DFT results

Q: What does r2SCAN+D4 give for the europium indium phosphide Eu3In2P4 (space group No. 58)?
A: The formation energy is -1.05 eV per atom.

Task: estimate the SCAN result for scheelite-type CaWO4.
Answer: formation energy -2.88 eV per atom
Measurements on it find a formation enthalpy of -1645 kJ/mol, or -2.842 eV/atom (298 K, Barin's thermochemical tables).

Task: estimate the DFT-PBE result for skutterudite IrSb3.
Answer: formation energy -0.32 eV per atom
When it is measured, the formation enthalpy is -182 kJ/mol (powder, high-temperature direct synthesis calorimetry).

Task: estimate the DFT-r2SCAN result for the magnesium indium sulfide MgIn2S4 (space group No. 74).
Answer: formation energy -1.04 eV per atom

Task: estimate the r2SCAN0 result for rock-salt BaSe.
Answer: formation energy -2.52 eV per atom
Experimentally, it has a formation enthalpy of -89 kcal/mol (298.15 K).

Task: estimate the vdW-DF-cx result for Fe2BP3O12 (space group P63/m).
Answer: formation energy -2.02 eV per atom

Q: What does DFT-PBEsol give for Laves phase CsBi2 (space group No. 227)?
A: The formation energy is -0.35 eV per atom.

Task: estimate the BLYP result for Gd2CuO4 (space group I4/mmm).
Answer: formation energy -2.73 eV per atom

Q: What does r2SCAN+rVV10 give for Hf2SnC MAX phase?
A: The formation energy is -0.87 eV per atom.

Q: What does DFT-r2SCAN give for scheelite-type BaWO4 (space group I41/a)?
A: The formation energy is -2.88 eV per atom.
Experiment gives BaWO4 (I41/a) a formation enthalpy of -407 kcal/mol, or -2.94 eV/atom (298 K).

Q: What does revPBE+D3 give for Ca2CuO3 (space group Immm)?
A: The formation energy is -2.19 eV per atom.

Task: estimate the OFR2 result for C15 TaV2 (space group Fd-3m).
Answer: formation energy -0.11 eV per atom

Q: What does rev-vdW-DF2 give for L12 CoPt3?
A: The formation energy is -0.05 eV per atom.

Q: What does r2SCAN0 give for CdI2-type MgI2?
A: The formation energy is -1.32 eV per atom.
In experiments on MgI2 (P-3m1), the formation enthalpy is -360.1 kJ/mol, or -1.244 eV/atom (298 K).

Q: What does SCAN give for FeSi-type OsSi (space group No. 198)?
A: The formation energy is -0.36 eV per atom.
Experimentally, it has a formation enthalpy of -65.2 kJ/mol (298 K).

Task: estimate the MACE-MPA-0 (a learned potential that was trained on PBE), at its own relaxed structure and not DFT's result for rock-salt AgCl.
Answer: formation energy -0.43 eV per atom
Experiment gives AgCl (Fm-3m) a formation enthalpy of -127 kJ/mol (298.15 K).

Q: What does optB88-vdW give for ZrSeS (space group P3m1)?
A: The formation energy is -1.54 eV per atom.

Task: estimate the PBE0 result for the rhenium chloride ReCl3 (space group No. 166) (remark: it relaxed far from the starting structure).
Answer: formation energy -0.77 eV per atom
Experiment gives ReCl3 (R-3m) a formation enthalpy of -264 kJ/mol (298 K).

Q: What does BLYP give for Ti2SnC MAX phase?
A: The formation energy is -0.61 eV per atom.

Q: What does rev-vdW-DF2 give for Nb5Ga3 (space group I4/mcm)?
A: The formation energy is -0.33 eV per atom.
When it is measured, the formation enthalpy is -212 kJ/mol (give or take 0.018, by direct synthesis calorimetry).

Task: estimate the DFT-r2SCAN result for Tl2S (space group R3).
Answer: formation energy -0.44 eV per atom
In the lab, Tl2S (R-3) shows a formation enthalpy of -97.1 kJ/mol, or -0.335 eV/atom (298 K).

Q: What does revPBE give for the tantalum chloride TaCl3 (space group No. 12) (remark: it relaxed far from the starting structure)?
A: The formation energy is -1.12 eV per atom.
In the lab, TaCl3 (phase not stated) shows a formation enthalpy of -553.5 kJ/mol (298 K).

Task: estimate the DFT-PBE result for PtCu3 (space group Pm-3m).
Answer: formation energy -0.14 eV per atom
In experiments on it, the formation enthalpy is -43.19 kJ/mol, or -0.1119 eV/atom (powder, direct synthesis calorimetry).

Task: estimate the revTPSS result for B2 IrAl.
Answer: formation energy -0.92 eV per atom
In the lab, it shows a formation enthalpy of -185.5 kJ/mol (powder, direct synthesis calorimetry).